First-principles data

Q: What does r2SCAN give for VMnB8 (P21212) (remark: the magnetic order is undecided)?
A: The largest atomic moment is 0.23 μB, the magnetisation is 0.01 T, the size of the spin polarisation at Fermi level is 15 % and the lead of parallel spins over the best other order is 1 meV per magnetic atom.

Q: What does r2SCAN give for Sr6Mn2Fe2O13 (P4/mmm)?
A: The bulk modulus is 136 GPa.

Task: estimate the r2SCAN result for TaCoZn2 (F-43m).
Answer: shear modulus 52 GPa and Young's modulus 141 GPa

Task: estimate the r2SCAN result for the (100) face of Ba2LuBO2N2 (P4/mmm).
Answer: surface energy 0.91 J/m2

Q: What does HSE06 give for BiTi11Ge11TaO48 (Amm2)?
A: The net magnetic moment is 0.00 μB/atom.

Q: What does HSE06 give for α-quartz GeO2?
A: The calculated band gap is 5.46 eV.
When it is measured, the band gap is 6.6 eV (hexagonal, quartz type).

Q: What does r²SCAN+rVV10 give for CsNa2As (Pmmn)?
A: The shear modulus is 8 GPa and the Young's modulus is 20 GPa.

Task: estimate the r²SCANh result for Ag16Al16GeTe7S24 (P2).
Answer: net magnetic moment 0.00 μB/atom

Q: What does r2SCAN give for Lu2Y2Ge3 (I213)?
A: The net magnetic moment is 0.00 μB/atom.

Task: estimate the r²SCAN+rVV10 result for RbAlF4 (P4/mbm).
Answer: bulk modulus 57 GPa

Q: What does r2SCAN give for HfSiO4 (I41/amd) (element: O)?
A: The mean screening shift of O 1s is 2.33 eV.

Q: What does an estimate of Ce³⁺'s light (PBEsol ΔSCF and a learned potential's force constants) give for LaOBr (I4/mmm)?
A: The estimated Stokes shift of Ce³⁺ is 0.15 eV and the estimated width of each of Ce³⁺'s two emission bands at 300 K is 156 meV.

Task: estimate the LDA result for Zr3Ir4Si4 (Immm).
Answer: volume 15.3 Å³/atom

Task: estimate the r2SCAN result for Ba4Ta2S9 (C2/c).
Answer: volume 28.1 Å³/atom

Q: What does r²SCAN+U+rVV10 give for Ni4MnRe2As4TeO26 (P-1) (remark: the magnetic order is undecided)?
A: The largest atomic moment is 2.50 μB, the magnetisation is 0.03 T and the lead of parallel spins over the best other order is -6 meV per magnetic atom.

Task: estimate the r2SCAN result for Pb2Sc9N6S2 (P-3m1).
Answer: bulk modulus 118 GPa

Task: estimate the r2SCAN result for LiAl2TaO6 (R3).
Answer: net magnetic moment 0.00 μB/atom

Q: What does r2SCAN give for Cd2GeSiP4 (I-4)?
A: The formation energy is -0.23 eV/atom.

Q: What does r2SCAN give for the (041) face of Nd2Ir2O7 (Cmc21)?
A: The surface energy is 1.01 J/m2.

Q: What does BEEF-vdW give for Sc4Zr2Ti3Al19 (P4/mmm)?
A: The formation energy is -0.43 eV/atom.

Q: What does HSE06, as a correction to r²SCAN+rVV10 give for the (0001) face of Ti3(BO3)4 (R-3)?
A: The ionisation energy by HSE06 is 9.08 eV and the electron affinity by HSE06 at the most stable face is 5.32 eV.

Task: estimate the r2SCAN result for Zr2Ni3Si4 (Cmce).
Answer: volume 13.5 Å³/atom

Q: What does r2SCAN give for Mn4Co4Ni4GeSi3 (P-43m)?
A: The density is 7.61 g/cm³, the energy above competing phases is 43 meV/atom, the cohesive energy is 4.68 eV/atom and the states at Fermi level is 0.31 per eV per atom.

Q: What does HSE06 give for Sc2O3 (R-3c)?
A: The volume is 11.6 Å³/atom.
Experimentally, Sc2O3 (Ia-3) has a volume of 11.96 Å³/atom (diffraction).

Task: estimate the PBEsol result for hR24-WB3 (R-3m).
Answer: calculated band gap 0.00 eV

Q: What does r2SCAN give for Zn20Ge2Si18AsN39 (P1)?
A: The shear modulus is 118 GPa and the Young's modulus is 297 GPa.

Q: What does RPBE give for the (210) face of Co2SiP (P21/c) (slab: large)?
A: The adsorption energy of H2O by RPBE is -0.29 eV, the adsorption energy of NH3 by RPBE is -0.86 eV and the adsorption energy of H2O less that of NH3 by RPBE is 0.57 eV.

Q: What does r2SCAN give for YZr36Ni11N12 (Pmm2)?
A: The net magnetic moment is 0.00 μB/atom.

Task: estimate the HSE06, as a correction to r²SCAN+rVV10 result for the (001) surface of CuZnSeCl (Pmmn) (remark: the crystal distorts in a learned potential).
Answer: ionisation energy by HSE06 at the most stable face 5.56 eV and electron affinity by HSE06 4.30 eV

Q: What does r2SCAN give for Ra2ZnTeO6 (P63mc)?
A: The density is 8.29 g/cm³, the energy above competing phases is 13 meV/atom and the cohesive energy is 4.50 eV/atom.

Q: What does r2SCAN give for SbB3O6 (Pa-3)?
A: The bulk modulus is 12 GPa.

Q: What does r2SCAN give for KTi6O12 (C2/m)?
A: The formation energy is -3.23 eV/atom.